Calculated properties

crystal, symmetry, case, theory, remark, result, experiment
SnO, "Cmce, #64", -, DFT-LDA, -, calculated band gap 1.26 eV, SnO (P4/nmm): band gap 0.7 eV
chalcopyrite ZnSnAs2, I-42d, -, DFT (r2SCAN), -, lowest optical phonon at the zone centre (negative if imaginary) 66.68 cm⁻¹, -
Al2GaInN4, "I-4, #82", uniaxial strain ε = -1.2% along [100], DFT-LDA, -, lowest optical phonon at the zone centre (negative if imaginary) 178.1 cm⁻¹; mean electronic relative permittivity 5.502; long-wavelength refractive index (mean over directions) 2.346, -
AlPO4, "I-4, #82", "+2.4% [110] uniaxial strain, lateral dimensions fixed", AM05, -, "energy relative to the unstrained cell 1.054 meV/atom; uniaxial stress, positive in tension 0.924 GPa", -
SnTiPb2O6, "P4mm, #99", uniaxial strain ε = -1% along [110], DFT-LDA, doubtful: it relaxed to a cell whose proportions differ from the given one's by over 8%, calculated smallest direct gap 2.537 eV, -
CdCa5O6, "Cm, #8", uniaxial strain ε = +0.75% along [100], DFT (PBEsol), -, longest distance from Ca to its first shell of neighbours 2.407 Å; mean transverse strain -0.226 %, -
MgSbF5, "P21/c, #14", -0.8% equibiaxial strain in (010), PET-MAD-S 1.6 (machine-learned potential), -, "energy relative to the unstrained cell 0.391 meV/atom; mean in-plane stress, positive in tension -0.586 GPa", -
FeSe, -, "isolated sheet, uniaxially strained by +1% along a shortest lattice vector", DFT-LDA, doubtful, "density of states within about 0.2 eV of the Fermi level 0.653 states/eV per atom; energy relative to the unstrained cell 0.546 meV/atom; uniaxial stress, positive in tension 0.512 N/m", -
Cu, Fm-3m, -, DFT (PBE), -, volume 12.0 Å³/atom, "volume 11.79 Å³/atom (293 K, diffraction)"
NbTiCN, "P3m1, #156", -, DFT (PBE), -, volume 10.8 Å³/atom, -
MnZn3, Pm-3m, -, PBE+D2, not the ground state, calculated band gap 0.00 eV, -
SnZnAu2Se4, "Ama2, #40", -, DFT (PBEsol), -, formation energy -0.17 eV/atom, -
Al2CuAg, "P3m1, #156", -, DFT (PBEsol), -, volume 15.0 Å³/atom, -
LaPbAlTiO6, P42/mmc, -2% biaxial strain in the (001) plane, DFT (r2SCAN), -, lattice constant a 5.336 Å; lattice constant c 7.925 Å; density 7.609 g/cm³; mean distance to the nearest neighbour 2.052 Å; shortest distance from Ti to its first shell of neighbours 1.912 Å; longest distance from Ti to its first shell of neighbours 1.981 Å, -
CdPt5Cr6Mg3, "R3m, #160", -, DFT (PBE), -, largest spin moment on one atom 3.500 μB, -
HfZr2Nb2C2N3, Imm2, +0.8% uniaxial strain along [100], DFT (PBEsol), -, volume 11.5 Å³/atom, -
AuRuMoNb, "F-43m, #216", pressure: 2 GPa, DFT (PBEsol), -, volume 15.9 Å³/atom, -
AlInScN3, "P3m1, #156", uniaxial strain ε = -4.5% along [1-100], hybrid DFT (HSE06), -, calculated band gap 2.65 eV, -
ScNiBi, F-43m, on the lattice of ScNiSb, hybrid DFT (HSE06), -, largest spin moment on one atom 0.000 μB, -
SnCa3I8, "P3m1, #156", -, rev-vdW-DF2, -, hole mass (harmonic mean over directions) 2.334 m_e, -
TiSnSr2O6, "I4/m, #87", -, DFT (PBE), -, calculated smallest direct gap 3.105 eV, -
WTaS4, "P-6m2, #187", -, rev-vdW-DF2, -, density of states within about 0.2 eV of the Fermi level 0.384 states/eV per atom, -
Sr2TiNbO6, I4/m, +3% biaxial strain in the (001) plane, DFT (PBE), -, volume 13.3 Å³/atom, -
NbTaCN, "P3m1, #156", uniaxial strain ε = -1.5% along [0001], PET-MAD-S 1.6 (machine-learned potential), -, volume 13.6 Å³/atom, -
Bi2Te, "P-3m1, #164", -, PET-OMat-S (machine-learned potential), -, volume 36.3 Å³/atom, -
Ga4Ni3B3O15, "P1, #1", -, PBE+U, -, formation energy -1.89 eV/atom, -
NbTaO5, "Pm, #6", uniaxial strain ε = -1% along [001], DFT-LDA, -, volume 13.3 Å³/atom, -
Sr2FeWO6, Fm-3m, -, DFT (PBEsol), -, density 6.877 g/cm³; mean distance to the nearest neighbour 2.109 Å; lattice constant a 7.902 Å; mean distance from the Fe site to its 6 nearest neighbours 2.026 Å, -
InAl3AsBi3, "Cm, #8", -2.4% equibiaxial strain in (001), DFT (r2SCAN), -, lattice constant a 14.34 Å; lattice constant b 4.333 Å; lattice constant c 7.838 Å; density 6.195 g/cm³; mean distance to the nearest neighbour 2.618 Å; shortest distance from Al to its first shell of neighbours 2.451 Å, -
ZnCdTe2, "P-4m2, #115", -, DFT (PBE), -, mean electron effective mass 0.07 m_e, -
Al3PAs2, "I-4m2, #119", -, DFT (PBE), -, formation energy -0.53 eV/atom, -
MoWN2, "Pmm2, #25", -, DFT (PBE), -, density of states within about 0.2 eV of the Fermi level 0.534 states/eV per atom; mean Fermi velocity 5.339 10⁵ m/s; shear modulus (Hill average) 134.0 GPa; Young's modulus (Hill average) 357.1 GPa; Poisson's ratio (Hill average) 0.332; longitudinal speed of sound in a polycrystal 6.559 km/s, -